Simulation summary

1. La₂Pd₁₂Si₇ (0001) surface (P3̄, No. 147): DFT-r2SCAN workfunction 4.00 eV
2. CuNiRuZn₃ (Amm2, No. 38): DFT-r2SCAN density 9.29 g/cm3, formation energy ΔEcp relative to the most competing phases 48 meV/atom, E_coh 3.34 eV/atom, N(EF) 0.35 per eV per atom
3. CuAu2TiSe4 (P21/m): r2SCAN+rVV10 ΔEf -0.37 eV/atom
4. Nb₄Te₄V (Cm, No. 8), double counting: fixed, bands: r2scan, kelvin: 600: r2SCAN+DMFT at 600 K with a fixed double counting minimum of the magnetic-ion character at the VBM and at the CBM (DMFT, 0 if gapless or if the gap is set by a wide band) 0.00 %
5. Fe₃GaO₆ (Pna2₁, No. 33), transition: Curie: r2SCAN+U fit to orders, Monte Carlo TC (energy-mapping method) 332 K
6. GeNi₃S₅ (P3̄m1, No. 164): r2SCAN+rVV10 ΔEf -0.46 eV/atom
7. BeCuO₂ (Pna2₁, No. 33): r2SCAN+U altermagnetic (AM) stabilisation energy ΔE = min(E_non-AM) − min(EAM) -10.6 meV per magnetic atom
8. Al₂O₈P₂ (Imm2, No. 44): DFT-r2SCAN ΔEf -2.75 eV/atom [lab value: AlPO4 (berlinite, P3121): formation enthalpy = -1733.4 kJ/mol, or -2.9942 eV/atom (298.15 K)]
9. Ge₂Te (Ama2, No. 40): r2SCAN+rVV10 cell volume per atom 26.4 Å³/atom
10. LiCr2N3 (Imm2): DFT-PBEsol total magnetic moment per atom 0.00 μB per atom
11. YZn3GaBi4 (I4mm): r2SCAN+rVV10 ΔEf -0.14 eV/atom
12. vanadium oxytrifluoride (VOF₃) (Imm2, No. 44): a learned potential, on a structure that the potential relaxed and DFT didn't equilibrium volume V0 from ML force field relaxation only (no DFT relaxation) 12.84 Å³/atom, E_f (MLIP energy and geometry, not DFT-relaxed) -2.647 eV/atom, MLIP energy above competing phases (MLIP-relaxed structure, no DFT relaxation) 41 meV/atom [lab value: VOF3 (P21/c): volume = 13.02 Å³/atom (183 K, diffraction)]
13. GeSc₃ (Pbcm, No. 57): DFT-r2SCAN (remark: the magnetic order is undecided) maximum on-site magnetic moment 0.22 μB, volume magnetization μ0M 0.00 T, Fermi-level spin polarization magnitude 0.00 %, FM stabilisation energy against the most favourable competing order -3.8 meV per magnetic atom
14. Be2GaAl5Si2N10 (P21): DFT-r2SCAN cell volume per atom 9.7 Å³/atom
15. BaBi₄Mg₅ (P3̄m1, No. 164): r2SCAN+rVV10 total magnetic moment per atom 0.00 μB per atom
16. In₂PtSe₅ (R3̄m, No. 166): r2SCAN+rVV10 total magnetic moment per atom 0.00 μB per atom
17. rhombohedral bismuth: r2SCAN+rVV10 ΔEf 0.00 eV/atom
18. MgSb₃ (Im3̄, No. 204), spin-restricted: r2SCAN+rVV10 theoretical band gap 0.00 eV
19. MoNi₃Ti₄ (P4/mmm, No. 123): DFT-r2SCAN rigidity modulus 44.6 GPa, Young's modulus 123 GPa
20. YMnNi4 (F-43m): DFT-r2SCAN ΔEf -0.32 eV/atom
21. CdCl2-type cobalt chloride: r2SCAN+U+rVV10 ΔEf -1.06 eV/atom [lab value: formation enthalpy = -312.75 kJ/mol (298.15 K)]
22. CeFe₉Y₂ (R3̄m, No. 166): DFT-r2SCAN bulk modulus B0 104 GPa
23. YFe3Co2 (P6/mmm): DFT-r2SCAN rigidity modulus 65 GPa, Young's modulus 168 GPa
24. F₇Pd₂V (P4₂/mnm, No. 136): r2SCAN+U cell volume per atom 14.0 Å³/atom